Computed values

Within rev-vdW-DF2, In3Ru in P42/mnm is found to have a ΔE_f of -0.12 eV per atom.
Within HSE06+D3, chalcopyrite zinc germanium diarsenide is found to have a cell volume per atom of 21.8 Å^3/atom. As measured, it has a volume of 22.40 Å³/atom (diffraction).
stannite-type copper zinc tin selenide was studied in LAK, where its lattice constant a equals 5.788 Å and its lattice parameter c equals 11.657 Å. As measured, it has a = 5.681, c = 11.34 Å (stannite, 300 K).
TbRbSe2 in R-3m (geometry from r2SCAN plus rVV10 nonlocal correlation) was studied in LC-ωPBE (remark: 4f levels left out), where its theoretical energy band gap equals 7.30 eV.
Ag2KSbS4 in I-42m (geometry from r2SCAN plus rVV10 nonlocal correlation) was studied in PBE0, where its theoretical energy band gap equals 1.93 eV.
Within r²SCAN+D4, beta-BiKSe2 is found to have a ΔE_f of -0.92 eV per atom.
Within PBE, Cu2MgSiS4 in Pmn21 is found to have a ΔE_f of -0.71 eV per atom.
Within BEEF-vdW, zincblende mercury(II) telluride is found to have a ΔE_f of -0.03 eV per atom. When it is measured, the formation enthalpy is -7.6 kcal/mol (298 K).
Zr3Al in Pm-3m was studied in optB88-vdW, where its polycrystalline shear modulus G equals 54.6 GPa, its E_iso equals 139 GPa, its Poisson's ratio (polycrystalline average) equals 0.273, its elastic modulus C11 equals 150 GPa, its elastic modulus C12 equals 78.0 GPa and its elastic modulus C13 equals 78.0 GPa. Experimentally, it has a Young's modulus of 135 GPa (L1_2).
monazite-type cerous phosphate was studied in r²SCAN+rVV10, where its ΔE_f equals -3.29 eV per atom. As measured, it has a formation enthalpy of -1942.6 kJ/mol (monazite, 298 K).
Within HSEsol, Cs5P5Se12 in P-4 is found to have a lattice constant a of 13.969 Å and a lattice parameter c of 7.496 Å. Experiment gives Cs5P5Se12 (P-4) a = 13.968, c = 7.546 Å (292 K, diffraction).
Within an optimally tuned hybrid with spin-orbit coupling, CsTa3O12Se2 in P-3m1 (geometry: r2SCAN) is found to have a theoretical smallest valence-to-conduction band separation at the same k-point of 4.85 eV.
RhGe in Pnma was studied in HSE06, where its ΔE_f equals -0.70 eV per atom. When it is measured, the formation enthalpy is -113.8 kJ/mol (direct synthesis calorimetry).
SmScO3 in Pnma was studied in MS2, where its K_0 equals 177 GPa.
Within HSE06+D3, AuRbI3 in C2/m is found to have a theoretical smallest valence-to-conduction band separation at the same k-point of 1.06 eV.
Cr2AlC MAX phase in P63/mmc was studied in r2SCAN, where its elastic modulus C33 equals 347 GPa, its elastic modulus C44 equals 130 GPa and its elastic modulus C66 equals 141 GPa.
lithium trihydrogen selenite (Li(H2SeO3)(HSeO3)) in Pc was studied in PBEsol, where its cell volume per atom equals 10.6 Å^3/atom. Measurements on it find a volume of 10.77 Å³/atom (diffraction).
Rb2In2Te6O16 in P-1 was studied in HSE06+D3, where its theoretical smallest valence-to-conduction band separation at the same k-point equals 4.43 eV.
Within optB86b-vdW, zincblende copper monofluoride is found to have a ΔE_f of -0.83 eV per atom.
AlB2-type uranium diboride was studied in RPBE, where its cell volume per atom equals 11.2 Å^3/atom. In experiments on it, the volume is 11.28 Å³/atom (diffraction).
Within rev-vdW-DF2, titanium(III) oxide chloride (TiOCl) in Pmmn is found to have a cell volume per atom of 16.2 Å^3/atom. As measured, it has a volume of 17.06 Å³/atom (diffraction).
chalcopyrite magnesium silicon diphosphide was studied in optB88-vdW, where its theoretical energy band gap equals 1.47 eV. In experiments on it, the band gap is 2.34 eV (chalcopyrite, UV-vis-NIR transmittance).
β-FeB in Pnma was studied in r2SCAN, where its elastic modulus C33 equals 458 GPa, its elastic modulus C44 equals 191 GPa and its elastic modulus C66 equals 194 GPa.
Within PBE+U, chromous fluoride (CrF2) in P21/c is found to have a cell volume per atom of 13.9 Å^3/atom. Experiment gives it a volume of 12.96 Å³/atom (diffraction).